Computed values

We ran PET-MAD-S 1.6 (machine-learned potential) on La3Ir8Ag (R3m) and found that its Hill shear modulus is 51.22 GPa, its VRH Young's modulus is 139.6 GPa, its elastic stiffness constant C11 is 239.6 GPa, its elastic stiffness constant C12 is 139.9 GPa, its elastic stiffness constant C13 is 121.6 GPa and its elastic stiffness constant C33 is 275.9 GPa.
We ran DFT-r2SCAN on fluorite-type CoSi2 (Fm-3m) (+1% biaxial strain in the (001) plane) and found that its D(E) averaged from about 0.2 eV below to about 0.2 eV above EF is 0.324 states/eV per atom and its mean Fermi velocity ⟨vF⟩ is 7.871 10⁵ m/s.
We ran DFT-r2SCAN on PdAuSn8 (#21) and found that its E_f is -0.06 eV atom⁻¹.
When ordered InP0.8As0.2 (#44) ([010] axis strained uniaxially by -1.5%) is calculated with GFN1-xTB (tight binding), the average volume per atom is 26.7 Å3/atom.
We ran DFT-PBE on perite PbBiO2Cl and found that its longest center-to-vertex distance in the Bi coordination polyhedron is 2.247 Å.
We ran revPBE on GeHf5N8 (#82) and found that its E_f is -1.28 eV atom⁻¹.
When ordered Cd0.75Zn0.25S (#215) is calculated with revPBE+U, the computed E_gap is 1.56 eV.
We ran rev-vdW-DF2 on AgPS3 (#12) and found that its conduction-band effective mass is 1.38 m_e.
We ran DFT-PBE on Sc2MnRh5B2 (#127) and found that its net magnetic moment μ is 0.00 μB/atom.
We ran DFT-PBEsol on Fe2CoPd2Ni (#38) and found that its D(E) averaged from about 0.2 eV below to about 0.2 eV above EF is 0.804 states/eV per atom, its electron spin polarization in an energy window around EF is -64.21 % and its maximum site-projected spin moment is 2.986 μB.
In the lab, ZrN (Fm-3m) shows a C44 of 138 GPa (rock salt). When B1 zirconium mononitride is calculated with DFT-PBE, the elastic stiffness constant C44 is 123.9 GPa.
In experiments on unstrained BaTiO3 (Pm-3m), the volume is 13.61 Å³/atom (diffraction). We ran PBE+U on cubic perovskite barium titanium oxide (-1.2% biaxial strain parallel to (111)) and found that its average volume per atom is 13.1 Å3/atom.